{"compound": "InAuNiSn(11-20) surface", "space_group": "No. 156", "system": "4.2 Å thick layer", "method": "DFT-PBE", "remark": "doubtful", "DOS within ~0.2 eV of EF [states/eV per atom]": 0.558}
{"compound": "CsICl2", "space_group": "R-3m", "system": "Te substituting for I, 1 in 8", "method": "PBE0", "calculated energy gap between occupied and unoccupied states [eV]": 1.733, "total magnetic moment per cell [Bohr magnetons]": 1, "maximum site-projected spin moment [Bohr magnetons]": 0.460}
{"compound": "AuH4CoO4", "space_group": "No. 2", "system": "ultrathin sheet, layer number N = 1", "method": "DFT-PBEsol", "remark": "doubtful: it includes the strain energy of another functional's geometry", "ΔHf [eV per atom]": -0.78}
{"compound": "Sc2InY2N5(010) surface", "space_group": "No. 71", "system": "7.0 Å thick layer", "method": "DFT-PBEsol", "ionization energy [eV]": 3.72}
{"compound": "3R-MoSSe", "system": "ultrathin sheet, layer number N = 1", "method": "optB86b-vdW", "remark": "doubtful: it includes the strain energy of another functional's geometry", "ΔHf [eV per atom]": -0.78}
{"compound": "Zr4Se3S5", "space_group": "No. 1", "method": "DFT (r2SCAN)", "maximum phonon frequency at Γ (simulation cell) [1/cm]": 374.8, "enthalpy of mixing ΔH_mix from the P21/c end members ZrS2 and ZrSe2 [meV per atom]": 17.27, "hole effective mass (harmonic mean over directions) [m_e]": 0.434}
{"compound": "RuPdGeSi", "space_group": "P21", "system": "(100) surface, 4.8 Å film", "method": "DFT-PBEsol", "remark": "doubtful: the cells may differ in a second way, such as a distortion that only some of them made, so their differences needn't come from the stated change", "surface energy [J m-2]": 1.47}
{"compound": "Ba2ZrSnO6", "space_group": "No. 123", "system": "v_O× defect (next to 2 Zr), 30-atom supercell, elemental reference states", "method": "LAK", "remark": "doubtful: it includes the strain energy of another functional's geometry", "formation energy [eV]": 7.35}
{"compound": "Ga2AlAs3(010) surface", "space_group": "No. 44", "system": "6.1 Å thick layer", "method": "DFT-PBE", "surface energy [J m-2]": 0.60}
{"compound": "BiAsN2F2", "space_group": "C2/c", "system": "sheet, 1 layer", "method": "PBE+D3(BJ)", "conduction band minimum below the vacuum level [eV]": 3.72}
{"compound": "Ga5AlN6", "space_group": "No. 157", "system": "C_N defect (site 3 of 3), dopant: C, 5.56%", "method": "DFT-PBE", "remark": "doubtful: the moment doesn't fit the electron count, so bands are partly filled on this k-mesh", "total magnetic moment per cell [Bohr magnetons]": 0.849, "maximum site-projected spin moment [Bohr magnetons]": 0.208}
{"compound": "MoVTe4", "space_group": "P-6m2", "system": "neutral V vacancy, 24-atom cell, from the pure elements", "method": "DFT (LDA)", "remark": "doubtful: it includes the strain energy of another functional's geometry", "formation energy [eV]": 1.99}
{"compound": "ZnSnCTe(11-20) surface", "space_group": "No. 160", "system": "7.6 Å thick layer", "method": "MACE-MPA-0 (machine-learned potential)", "surface energy [J m-2]": 0.28}
{"compound": "3R-MoS2", "system": "ultrathin sheet, 3-layer", "method": "HSE06@PBE", "remark": "doubtful", "conduction band minimum below the vacuum level [eV]": 3.98, "measured": "MoS2 (P63/mmc): electron affinity 4 eV"}
{"compound": "rutile SnO2(001) surface", "space_group": "No. 136", "system": "4.8 Å thick layer", "method": "DFT-PBEsol", "mean nearest-neighbour (NN) spacing [Å]": 1.966, "slab thickness between the outermost nuclei [Å]": 3.389, "smallest interatomic separation [Å]": 1.952}
{"compound": "BAlN2", "system": "(11-20)-oriented film, around 9 Å in thickness, indices relative to the ordered structure's axes", "method": "DFT-PBEsol", "conduction band minimum below the vacuum level [eV]": 2.46}
{"compound": "Ga2Al2PAs3(11-20) surface", "space_group": "No. 160", "system": "7.9 Å thick layer", "method": "DFT (LDA)", "conduction band minimum below the vacuum level [eV]": 4.42}
{"compound": "NbWTe4", "space_group": "No. 8", "system": "ultrathin sheet, 3-layer", "method": "vdW-DF-C09", "DOS within ~0.2 eV of EF [states/eV per atom]": 0.548}
{"compound": "CuPt-ordered Ga2PAs", "space_group": "R3m", "method": "MACE-MPA-0 (machine-learned potential)", "volume per atom [Å3/atom]": 22.2}
{"compound": "2H-Ag", "method": "SCC-DFTB (tight binding)", "volume per atom [Å3/atom]": 19.3, "measured": "volume 17.81 Å³/atom (diffraction)"}
{"compound": "ScInN2(11-20) surface", "space_group": "No. 156", "system": "3.6 Å thick layer", "method": "r2SCAN+D3(BJ)-ATM", "conduction band minimum below the vacuum level [eV]": 2.79}
{"compound": "Pt2Ni(0001) surface", "space_group": "No. 164", "system": "12.9 Å thick layer", "method": "DFT-PBEsol", "magnetic moment per atom [μB/atom]": 0.52}
{"compound": "AuCuSnBi", "space_group": "Pmm2", "system": "Pb substituting for Sn (next to 4 Au and 2 Cu), 25% Pb", "method": "DFT-PBEsol", "DOS within ~0.4 eV of EF [states/eV per atom]": 0.407}
{"compound": "CoPdGe", "space_group": "P4/nmm", "system": "(100) surface, 8.9 Å film", "method": "optB88-vdW", "remark": "doubtful: it includes the strain energy of another functional's geometry", "surface energy [J m-2]": 1.74}
{"compound": "BaZnAsF(100) surface", "space_group": "No. 129", "system": "6.3 Å thick layer", "method": "DFT-PBE", "remark": "doubtful: it includes the strain energy of another functional's geometry", "surface energy [J m-2]": 0.58}
{"compound": "TaWO4", "space_group": "No. 65", "method": "r2SCAN+rVV10", "DOS within ~0.4 eV of EF [states/eV per atom]": 0.398}
{"compound": "Ba2Si", "space_group": "No. 225", "method": "hybrid DFT (HSE06)", "calculated E_gap [eV]": 0.40}
{"compound": "MgBi", "space_group": "No. 187", "system": "Au_Bi defect, doped at 1 in 18, biaxially strained by +1% in the (0001) plane", "method": "DFT (r2SCAN)", "DOS within ~0.4 eV of EF [states/eV per atom]": 0.475}
{"compound": "HfTiCSi", "space_group": "No. 26", "system": "B_C defect, 1 in every 8 substituted", "method": "DFT-PBE", "substitution energy [eV]": -1.33}
{"compound": "SnSi7", "space_group": "No. 156", "system": "In_Si defect (site 1 of 7), 1 in every 28 substituted", "method": "PET-OMat-S (machine-learned potential)", "substitution energy [eV]": 1.00}
{"compound": "Ge2SbGaTe5", "space_group": "P3m1", "system": "neutral Te vacancy (next to 6 Ge), 36-atom cell", "method": "rev-vdW-DF2", "DOS within ~0.4 eV of EF [states/eV per atom]": 0.339}
{"compound": "MgCd3S2Se2", "space_group": "Cm", "method": "PET-OMat-S (machine-learned potential)", "volume per atom [Å3/atom]": 27.2}